DFT results

Compound & Space group & Case & Functional & Atomic volume [Å^3/atom] & expt. \\
\hline
BeCdSe2 & P-4m2 & +0.5% biaxial strain in the (001) plane & DFT-PBEsol & 22.1 & - \\
Cd2Zn4SeTe5 & P3m1 & - & PET-OMAD-S (machine-learned potential) & 29.0 & - \\
ZrNbMo$_{4}$ intermetallic & No. 164 & - & DFT-r2SCAN & 16.8 & - \\
lutetium lead iodide (Lu$_{2}$PbI$_{2}$) & No. 166 & - & rVV10 & 34.5 & - \\
CdLi$_{2}$SiSe$_{4}$ & No. 82 & - & DFT-HSE06 & 24.3 & - \\
Ti$_{2}$WCu intermetallic & No. 123 & - & WC & 14.9 & - \\
molybdenum aluminum boride (MoAlB$_{4}$) & No. 191 & - & DFT-r2SCAN & 8.6 & - \\
magnesium silver indium selenide (Mg$_{2}$AgInSe$_{4}$) & No. 121 & at p = 3 GPa & DFT-r2SCAN & 25.7 & - \\
HfTiRuZn & I4/mmm & - & DFT-PBEsol & 15.8 & - \\
NiAu2Cu & Pmmm & - & r²SCAN+rVV10 & 14.0 & - \\
cadmium nickel silicide (CdNi$_{2}$Si$_{2}$) & No. 139 & - & DFT-PBEsol & 14.2 & - \\
antifluorite Rb2Se & Fm-3m & - & WC & 41.9 & volume = 42.97 Å³/atom (diffraction) \\
ordered Ta$_{0.5}$Nb$_{0.5}$Ga & No. 6 & - & DFT-HSE06 & 16.3 & - \\
thortveitite-type Sc2Ge2O7 & C2/m & - & DFT-PBEsol & 12.4 & - \\
Ga$_{3}$SbNAs$_{3}$ & No. 38 & - & DFT-r2SCAN & 21.4 & - \\
Sc$_{3}$RuLiAg intermetallic & No. 139 & - & DFT-PBEsol & 18.2 & - \\
Pt2Cu3Ni3 & Fmmm & - & MACE-MPA-0 (machine-learned potential) & 12.5 & - \\
sodium indium gallium hydride (Na$_{2}$InGaH$_{4}$) & No. 38 & uniaxial strain ∥ [001]: +1.6% & optB88-vdW & 16.4 & - \\
ScAgCuIn & F-43m & +1% biaxial strain in the (001) plane & DFT-HSE06 & 18.1 & - \\
Pb2SnS2Se & I4/mmm & - & DFT-PBEsol & 25.9 & - \\
silver thiophosphate & No. 31 & - & r²SCAN+D3(BJ) & 20.8 & volume = 21.32 Å³/atom (diffraction) \\
Sc6As3TeSe2 & C2/m & - & DFT-r2SCAN & 21.3 & - \\
MnGa$_{4}$ intermetallic & No. 229 & - & rSCAN & 17.2 & - \\
Ga$_{2}$Na$_{2}$OSe$_{3}$ & No. 5 & uniaxial strain ∥ [010]: +1% & DFT-PBEsol & 22.1 & - \\
lanthanum rhodium phosphide (LaRhP) & No. 109 & uniaxial strain ∥ [110]: -1.6% & MACE-MPA-0 (machine-learned potential) & 20.4 & - \\
NbHfAl intermetallic & No. 74 & - & OFR2 & 18.5 & - \\
HfPtCuIn & F-43m & - & MS1 & 16.7 & - \\
BaIr$_{2}$Cu intermetallic & No. 160 & (0001) in-plane biaxial strain of -1.2% & r²SCAN-L & 22.6 & - \\
K$_{2}$FCl & No. 166 & - & DFT-PBEsol & 24.0 & - \\
lead tin selenide (Pb$_{4}$SnSe$_{5}$) & No. 12 & - & DFT (LDA) & 26.8 & - \\
CSi$_{3}$ & No. 8 & - & DFT-r2SCAN & 14.5 & - \\
titanium zirconium tin sulfide (TiZrSnS$_{6}$) & No. 8 & (001) in-plane biaxial strain of +0.8% & r²SCAN+D3(BJ) & 22.1 & - \\